When cinnabar-type CdTe is calculated with Stillinger-Weber (force field), the volume is 32.5 Å³ per atom. In the lab, CdTe (F-43m) shows a volume of 34.01 Å³/atom (diffraction).

We ran GFN1-xTB (tight binding) on WZ AlAs (-2.4% uniaxial strain along [0001]) and found that its volume is 21.4 Å³ per atom. In experiments on unstrained AlAs (F-43m), the volume is 22.67 Å³/atom (diffraction).

When Li2TeI6 (space group P-31m) is calculated with r²SCAN+D3(BJ), the volume is 35.2 Å³ per atom.

When monoclinic LiO (space group C2/m) (at 1.5 GPa) is calculated with PBEsol, the volume is 8.7 Å³ per atom. When LiO (P63/mmc) at ambient pressure is measured, the volume is 8.37 Å³/atom (diffraction).